DFT results

| compound | symmetry | case | experimental value | method | result |
|---|---|---|---|---|---|
| antifluorite Mg2Sn | Fm-3m | - | C44 36.6 GPa (300 K) | RPBE | elastic tensor component C33 68.8 GPa; elastic tensor component C44 30.3 GPa; elastic tensor component C66 30.3 GPa |
| ZrIrSn | P-62c | - | ZrIrSn (P-62m): volume 18.88 Å³/atom (diffraction) | DFT-LDA | volume 18 Å³ per atom |
| η-TiNi3 | P63/mmc | - | formation enthalpy -169 kJ/mol (by direct synthesis calorimetry) | r2SCANh | heat of formation -0.5 eV atom⁻¹ |
| A15 Nb3Al | - | - | - | optB88-vdW | magnetization M 0.0 μB/atom |
| hcp Sc | - | - | - | MS2 | magnetization M 0.6 μB/atom |
| CeCu2Si2 | I4/mmm | - | volume 16.59 Å³/atom (198 K, diffraction) | r2SCANh | volume 17 Å³ per atom |
| LaAuSb2 | P4/nmm | - | a = 4.436, c = 10.432 Å (diffraction) | PBE+D3 | unit cell dimension a 4.436 Å; c lattice constant 10.306 Å |
| BaMnO3 | P63mc | - | BaMnO3 (P63/mmc): volume 13.54 Å³/atom (diffraction) | vdW-DF-cx | volume 13 Å³ per atom |
| ThOSe | P4/nmm | geometry: r2SCAN | band gap 1.65 eV (single crystal, single-crystal optical absorption) | r2SCAN with independent particles and HSE06's gap, where absorption reaches 1 per μm | computed opt. band gap 2.70 eV |
| In(OH)3 | R-3 | - | In(OH)3 (cubic, Im-3): band gap 4.99 eV (powder, UV-vis diffuse reflectance) | HSE | computed smallest direct gap 4.76 eV |
| alpha-NaVO3 | C2/c | - | formation enthalpy -1147 kJ/mol (monoclinic, 298 K) | RPBE | heat of formation -2.3 eV atom⁻¹ |
| spinel ZnMn2O4 | - | - | formation enthalpy -1337 kJ/mol (hetaerolite, 298.15 K) | GGA-PBEsol | heat of formation -1.6 eV atom⁻¹ |
| beta-CdTeO3 | - | - | volume 14.95 Å³/atom (293 K, diffraction) | rVV10 | volume 16 Å³ per atom |
| monoclinic Cu2GeS3 | Cc | - | band gap 1.65 eV (powder, 295 K, quantum-efficiency edge) | revPBE+D3 | computed smallest direct gap 0.25 eV |
| LiClO4 | Pnma | - | - | r2SCAN0 | computed smallest direct gap 9.96 eV |
| CsOH | Cmc21 | - | CsOH (Cmcm): formation enthalpy -417.2 kJ/mol (298 K) | LAK | heat of formation -1.4 eV atom⁻¹ |
| zinc-blende InSb | - | - | formation enthalpy -30.5 kJ/mol (298.15 K) | GGA-PBEsol | heat of formation -0.1 eV atom⁻¹ |
| Cs2CdSn3Se8 | P212121 | - | a = 7.934, b = 12.734, c = 18.539 Å (293 K, diffraction, on the paper's own axes) | r2SCAN0 | unit cell dimension a 8.028 Å; b lattice parameter 13.186 Å; c lattice constant 18.660 Å |
| CaFe2O4-type SrIn2O4 | - | - | volume 13.10 Å³/atom (diffraction) | revPBE+D3 | volume 13 Å³ per atom |
| Cs5P5Se12 | P-4 | r2SCAN+rVV10 optimized structure | optical gap 2.17 eV (approximate, absorption edge) | G0W0 from HSE06 | computed smallest direct gap 3.19 eV |
| aragonite CaCO3 | Pnma | - | - | r2SCAN+D3 | computed band gap E_g 4.9 eV |
| rutile GeO2 | P42/mnm | - | bulk modulus 265 GPa (rutile type, K' fixed at 4, high-pressure X-ray diffraction) | vdW-DF2, Reuss's bound, as under hydrostatic pressure | bulk modulus 163 GPa |
| Bi4O3(BO3)2 | P21/c | - | volume 13.55 Å³/atom (diffraction) | DFT-LDA | volume 13 Å³ per atom |
| Ti5Ge3 | P63/mcm | - | - | GGA-PBEsol | magnetization M 0.0 μB/atom |
| TlAgTe2 | I-4m2 | - | volume 29.23 Å³/atom (diffraction) | rev-vdW-DF2 | volume 29 Å³ per atom |
| D0a NbNi3 | - | - | formation enthalpy -127.2 kJ/mol, or -0.3296 eV/atom (powder, calorimetry) | PBE0 | heat of formation -0.2 eV atom⁻¹ |
| β-BeI2 | - | - | BeI2 (phase not stated): formation enthalpy -192.5 kJ/mol (298.15 K) | PBE+D3 | heat of formation -0.5 eV atom⁻¹ |
| YAG (Y3Al5O12) | - | - | longitudinal speed of sound 8.56 km/s (garnet), transverse speed of sound 4.95 km/s, Debye temperature 710 K (polycrystal, from elastic constants, ultrasonic pulse-echo speeds of sound) | optB86b-vdW | longitudinal sound speed c_l 8.41 km s⁻¹; shear wave velocity 4.85 km s⁻¹; Debye temperature T_D 722 K |
| rhombohedral Sb2Te3 | R-3m | - | a = 4.25 Å | rev-vdW-DF2 | unit cell dimension a 4.321 Å; c lattice constant 30.377 Å |
| thiospinel MnCr2S4 | - | - | ordered moment 4.7 μB (for Mn, at 4.2 K, by neutron diffraction), ordered moment 3 μB (powder, for Cr, 4.2 K, neutron diffraction) | r2SCANh | m_spin(Mn) 4.25 μ_B; m_spin(Cr) 2.92 μ_B |
| natalyite (NaVSi2O6) | - | - | - | MS2 | m_spin(V) 1.50 μ_B |
| chalcopyrite CdGeP2 | - | - | volume 22.15 Å³/atom (diffraction) | r2SCAN0 | volume 22 Å³ per atom |